{"compound": "ScNi2Pt2Au", "space_group": "Imm2", "system": "+1.6% biaxial strain in the (001) plane", "method": "r2SCAN meta-GGA", "mean atomic volume [Å3/atom]": 15}
{"compound": "Fe5Sn2Si", "space_group": "Cmmm", "system": "+1.5% uniaxial strain along [010]", "method": "DFT (PBEsol)", "remark": "not the ground state", "magnetic moment [μ_B/atom]": 0.2}
{"compound": "Ta4TiPt3", "space_group": "Cmmm", "method": "r2SCAN meta-GGA", "formation enthalpy [eV per atom]": -0.5}
{"compound": "C3F6", "space_group": "P-1", "system": "at 1 GPa", "method": "r2SCAN+D3(BJ)", "remark": "without LO-TO splitting", "highest Γ-point phonon frequency [cm⁻¹]": 1818}
{"compound": "WTaSSe3", "space_group": "C2/m", "method": "HSE06+D3(BJ)", "calculated VBM–CBM gap [eV]": 0.0}
{"compound": "AuCu3-type YSn3", "space_group": "Pm-3m", "method": "HSE06 hybrid DFT", "density of states within about 0.2 eV of the Fermi energy [states/eV per atom]": 0.415, "Fermi velocity averaged over the Fermi surface [10⁵ m/s]": 7.979}
{"compound": "BaTa2S6", "space_group": "C2/m", "system": "+2% biaxial strain in the (100) plane", "method": "r2SCAN meta-GGA", "strain energy Es [meV atom⁻¹]": 5.045, "average in-plane normal stress (+ tensile, − compressive) [GPa]": 1.501}
{"compound": "TaIrNi2", "space_group": "P4/mmm", "method": "HSE06 hybrid DFT", "formation enthalpy [eV per atom]": -0.5}
{"compound": "SnSi5", "space_group": "C222", "method": "MACE-MPA-0 (machine-learned potential)", "minimum optical phonon frequency ω_min at the Γ point (imaginary modes negative) [cm⁻¹]": 81.10}
{"compound": "fluorite-type SiO2", "space_group": "Fm-3m", "method": "rev-vdW-DF2", "calculated VBM–CBM gap [eV]": 2.0, "observed": "SiO2 (amorphous): band gap 9.3 eV (photoconductivity)"}
{"compound": "As2O3", "space_group": "R3m", "system": "-2% uniaxial strain along [1-100]", "method": "rev-vdW-DF2", "remark": "doubtful: it relaxed to a cell whose proportions differ from the given one's by over 8%", "mean atomic volume [Å3/atom]": 18, "observed": "unstrained As2O3 (P21/c): volume 16.34 Å³/atom (298 K, diffraction)"}
{"compound": "Ti4InAs3", "space_group": "P63/mmc", "method": "rSCAN", "density of states within about 0.4 eV of the Fermi energy [states/eV per atom]": 0.641}
{"compound": "In2BiS", "space_group": "R-3m", "method": "r2SCAN+D4", "mean atomic volume [Å3/atom]": 26}
{"compound": "AuCl3", "space_group": "P21/c", "system": "+1% biaxial strain in the (001) plane", "method": "evGW@r2SCAN", "calculated VBM–CBM gap [eV]": 4.5}
{"compound": "anorpiment (As2S3)", "space_group": "P-1", "system": "at 0.5 GPa", "method": "HSEsol", "calculated lowest direct bandgap [eV]": 2.777, "median energy of optical excitations [eV]": 5.949, "observed": "As2S3 (phase not stated) at ambient pressure: smallest direct gap 2.8 eV (single crystal, absorption)"}
{"compound": "NbAl5", "space_group": "R32", "method": "HSEsol", "single-crystal elastic constant C33 [GPa]": 295.1, "single-crystal elastic constant C44 [GPa]": 106.8, "Poisson's ratio from the Hill-averaged bulk and shear moduli": 0.185, "isotropic aggregate VP [km/s]": 7.789, "polycrystalline transverse sound velocity [km/s]": 4.844, "Debye temperature from elastic constants [K]": 631.8}
{"compound": "CaCrF6", "space_group": "R-3", "method": "r2SCAN meta-GGA", "formation enthalpy [eV per atom]": -3.3}
{"compound": "SnV2S5Te", "space_group": "P3m1", "method": "rMS-RPBEl", "density of states within about 0.2 eV of the Fermi energy [states/eV per atom]": 0.125, "spin polarisation of the electronic states near the Fermi level [%]": 72.79, "maximum spin magnetic moment on a single atom [μ_B]": 1.236}
{"compound": "CsCrSO6", "space_group": "P312", "system": "on the lattice of CsMoSO6", "method": "HSE06 hybrid DFT", "magnetic moment [μ_B/atom]": 0.1}
{"compound": "TiSiO4", "space_group": "Cmmm", "method": "SevenNet-l3i5 (machine-learned potential)", "formation enthalpy [eV per atom]": -2.8}
{"compound": "Ti6Co5Ir", "space_group": "Immm", "system": "+1% uniaxial strain along [010]", "method": "HSE06 hybrid DFT", "magnetic moment [μ_B/atom]": 0.5}
{"compound": "La3CoAlS7", "space_group": "P63", "system": "no spin", "method": "DFT (PBEsol)", "energy relative to the ferromagnetically initialized state [meV per Co atom]": 90.44}
{"compound": "BC2V6", "space_group": "R-3", "method": "r2SCAN meta-GGA", "density of states within about 0.2 eV of the Fermi energy [states/eV per atom]": 0.714}
{"compound": "InGaSe3", "space_group": "P63/mmc", "method": "r2SCAN+D3(BJ)", "remark": "doubtful: it includes the strain energy of another functional's geometry", "formation enthalpy [eV per atom]": -0.5}
{"compound": "MgCo2BiO6", "space_group": "R3", "method": "PBEsol+DMFT", "largest local d moment surviving at long times in the paramagnet [μ_B]": 0.468, "instantaneous d-shell moment (maximum over sites) [μ_B]": 1.393, "quasiparticle mass enhancement 1/Z": 1.451}
{"compound": "ilmenite-type ZnSiO3", "space_group": "R-3", "system": "+2.4% uniaxial strain along [0001]", "method": "MACE-MPA-0+D3(BJ) (machine-learned potential)", "strain energy Es [meV atom⁻¹]": 4.117, "uniaxial normal stress (compression negative) [GPa]": 5.951}
{"compound": "CaS2C2O6F6", "space_group": "R-3", "system": "+2.4% biaxial strain in the (0001) plane", "method": "r2SCAN+D3(BJ)", "calculated lowest direct bandgap [eV]": 7.461}
{"compound": "Rh2Ni3", "space_group": "Immm", "system": "+1.5% biaxial strain in the (001) plane", "method": "DFT (PBEsol)", "remark": "doubtful", "magnetic moment [μ_B/atom]": 0.2}
{"compound": "Hf2Si3Ge", "space_group": "Amm2", "method": "DFT (PBEsol)", "mean atomic volume [Å3/atom]": 16}
{"compound": "In6BAs7", "space_group": "R3m", "method": "PET-MAD-S 1.6 (machine-learned potential)", "formation enthalpy [eV per atom]": -0.2}
{"compound": "WNb3C2N2", "space_group": "P3m1", "method": "SevenNet-l3i5 (machine-learned potential)", "remark": "without LO-TO splitting", "highest Γ-point phonon frequency [cm⁻¹]": 707}
{"compound": "Au2GaSe3", "space_group": "Cc", "method": "r2SCAN meta-GGA", "density of states within about 0.4 eV of the Fermi energy [states/eV per atom]": 0.413}